DFT results

C10H10Br2O2 [Cc]
functional: r2SCAN+rVV10
hole eff. mass (directional harmonic avg.): 3.388 m_0

BaHfTa2O8 [P-3m1]
functional: DD-r2SCANH
theoretical minimum direct band gap: 7.700 eV

IrPt2PdSi4 [Pm], -1% biaxial strain in the (010) plane
functional: r2SCAN meta-GGA
distance from Pt to its farthest first-shell neighbor: 2.948 Å
perpendicular strain ε⊥ along the (010) normal: 1.147 %

CF-type CaAl2O4
functional: r2SCANh
theoretical minimum direct band gap: 6.433 eV

K3Na6SbAs2O12 [I222]
functional: SevenNet-0 (machine-learned potential)
remark: without LO-TO splitting
maximum zone-center phonon frequency (no LO-TO splitting): 775 cm⁻¹

UBi2O6 [P-3m1], +2% biaxial strain in the (0001) plane
functional: DFT (PBEsol)
strain energy per atom: 8.080 meV per atom
average in-plane stress (tensile positive): 4.625 GPa

andalusite (Al2SiO5), at 4 GPa
functional: evGW@r2SCAN
theoretical energy gap: 8.59 eV
lab value: Al2SiO5 (andalusite, Pnnm) at ambient pressure: band gap = 9.2 eV (300 K, normal-incidence specular reflectance)

C2H6Zn [P21/c], at 2 GPa
functional: r2SCAN+D3(BJ)
remark: doubtful
hole eff. mass (directional harmonic avg.): 1.810 m_0

ZrPt2S2Se4 [Cm]
functional: HSE06+D3
theoretical energy gap: 1.31 eV

WRh3 [I4/mmm]
functional: vdW-DF-cx
average volume per atom: 14.1 Å^3/atom
lab value: WRh3 (P63/mmc): volume = 14.00 Å³/atom (diffraction)

ZrRuSi [P-62m], +3% uniaxial strain along [11-20]
functional: DFT-LDA
average DOS within approximately ±0.2 eV of the Fermi level: 0.508 states/eV per atom

BaSrZrS4 [P21/m]
functional: HSE06 hybrid DFT
theoretical energy gap: 3.33 eV